Simulation summary

hybrid DFT (HSE06) gives the CaMnFeGe₂ (100) surface (I4̄m2, #119) (5.8 Å thin film) a computed E_gap of 0.00 eV.
hybrid DFT (HSE06) gives Mn3FeCo10 (Pm) a computed E_gap of 0.00 eV.
r2SCAN+rVV10 gives the PbSnO₃ (112̄0) surface (R3̄, #148) (8.2 Å thin film) a computed E_gap of 2.93 eV. When bulk PbSnO3 (Fd-3m) is measured, the band gap is 2.8 eV (powder, UV-vis diffuse reflectance).
DFT (PBEsol) predicts that the TiPt₅ (100) surface (Cmmm, #65) (9.7 Å thin film) has a computed E_gap of 0.00 eV.
DFT (r2SCAN) gives the Ta₅Ni₈ (101̄1) surface (R3̄m, #166) (4.1 Å thin film) a computed E_gap of 0.00 eV.
DFT (r2SCAN) predicts that the Cs₂LiSb (010) surface (Cmcm, #63) (21.8 Å thin film) has a computed E_gap of 0.42 eV.
WC predicts that a sheet of NbPtSeSTe2 has a computed E_gap of 0.00 eV.
hybrid DFT (HSE06) predicts that the (100) surface of Be2SnSiP4 (I-4) (7.8 Å film) has a computed E_gap of 0.00 eV.
hybrid DFT (HSE06) predicts that the HgZnSe₂ (100) surface (Pna2₁, #33) (3.6 Å thin film) has a computed E_gap of 2.26 eV.
hybrid DFT (HSE06) gives Ca₃MgGe₈O₂₀ (Pm, #6) a computed E_gap of 4.69 eV.
DFT (LDA) predicts that C11b MoGe₂ has a computed E_gap of 0.00 eV. In the lab, MoGe2 (phase not stated) shows a band gap of 0 eV (metallic, no gap).
DFT (PBEsol) gives the (001) surface of LaRhBN (P4/nmm) (14.9 Å film) a computed E_gap of 0.00 eV.